Computed values

Measurements on InS (Pnnm) at ambient pressure find a volume of 23.29 Å³/atom (diffraction).
Q: What does MACE-MPA-0 (machine-learned potential) give for InS (indium monosulfide) (space group Fm-3m) (under an applied pressure of 1.5 GPa)?
A: The average volume per atom is 22 A^3/atom.

Q: What does revTPSS give for BiNbO4 (bismuth niobate) (space group P2/c)?
A: The hole eff. mass (directional harmonic avg.) is 0.828 m_e.

Q: What does MACE-MPA-0 (machine-learned potential) give for HfRh5 (space group Cmmm)?
A: The average volume per atom is 15 A^3/atom.

Q: What does PET-OMAD-S (machine-learned potential) give for Mg2Ti4CN (space group P-3m1) (remark: without LO-TO splitting)?
A: The highest-frequency Γ mode without LO–TO splitting is 681 cm^-1.

Q: What does r2SCAN give for Y3IrCuNiAl3 (space group P-62m)?
A: The DOS near EF (about ±0.4 eV) is 0.740 states/eV per atom and the E − E(P-6 ordering) is -1.226 meV atom⁻¹.

Task: estimate the r2SCAN+SOC result for NbAl2 (space group P6422).
Answer: average volume per atom 17 A^3/atom

Task: estimate the mBEEF result for RbCd4P2Sb (space group R-3m).
Answer: calculated smallest valence-to-conduction band gap at the same k-point 0.149 eV

Task: estimate the r2SCAN+rVV10 result for C6H12N3OP (space group R3m).
Answer: calculated smallest valence-to-conduction band gap at the same k-point 4.540 eV